Crystal, Space group, Case, Method, Remark, Result, experimental value
YTaN2O, Fmm2, -, HSE06, -, calculated electronic band gap 2.46 eV, "YTaN2O (alloy, Pnma): band gap 2.1 eV (diffuse reflectance)"
monoclinic PZT 50/50 (Pb2ZrTiO6), Pm, -, MACE-MPA-0 (machine-learned potential), doubtful: it relaxed to a cell whose proportions differ from the given one's by over 8%, formation energy -2.51 eV per atom, -
hexagonal beryllia (BeO), P63/m, -, TPSS, -, calculated electronic band gap 6.89 eV, BeO (P63mc): band gap 10.4 eV
tetragonal CuGeP2, I-42d, "(001) in-plane biaxial strain of +2%, no out-of-plane cell relaxation", PBEsol, -, calculated electronic band gap 0.00 eV, -